We ran rev-vdW-DF2 on P2SiWO8 [Pm, No. 6] and found that its effective mass of electrons is 2.39 m0. We ran PBE+D3(BJ) on PbGeP2 [P3m1, No. 156] (-3.6% (0001) biaxial strain) and found that its strain energy Es is 24.74 meV per atom and its mean in-plane normal stress in the tension-positive convention is -4.245 GPa. When Mg2AsBr [R3m] (at 2 GPa) is calculated with revTPSS, the calculated minimum vertical band gap is 0.356 eV. We ran PET-MAD-S 1.6+D3(BJ) (machine-learned potential) on ordered WS1.75Se0.25 [Pm, No. 6] (+1% [010] uniaxial strain) and found that its volume per atom is 18.4 Å³/atom. Experiment gives unstrained LiZnN (F-43m) a band gap of 1.91 eV (at an unstated temperature). When Nowotny–Juza lithium zinc nitride (+0.8% (110) biaxial strain) is calculated with GGA-PBE, the calculated bandgap is 0.64 eV. When Nb3ZrC2 [Cm] is calculated with PET-OMat-S (machine-learned potential), the ΔHf is -0.52 eV/atom. When MnFeAs2O6 [Cm, No. 8] (-0.5% (001) biaxial strain) is calculated with GGA-PBE, the volume per atom is 13.3 Å³/atom. We ran PBE+D3(BJ) on yttrium oxide iodide [P4/nmm, No. 129] and found that its volume per atom is 23.2 Å³/atom. In experiments on In0.5Ga1.5O3 (alloy, monoclinic beta-Ga2O3 type (dominant), C2/m), the band gap is 4.55 eV (film). When InGa3O6 [R3] is calculated with HSE06@PBE, the calculated minimum vertical band gap is 4.175 eV. When IrCu6Al [R-3m, No. 166] is calculated with SevenNet-l3i5 (machine-learned potential) (remark: without LO-TO splitting), the top zone-centre optical mode is 277 1/cm. We ran GGA-PBEsol on KAuS [Cmcm, No. 63] and found that its longest center-to-vertex distance in the K coordination polyhedron is 3.848 Å. We ran GGA-PBEsol on GeSi5 [Imm2, No. 44] (under 2 GPa pressure) and found that its volume per atom is 20.1 Å³/atom.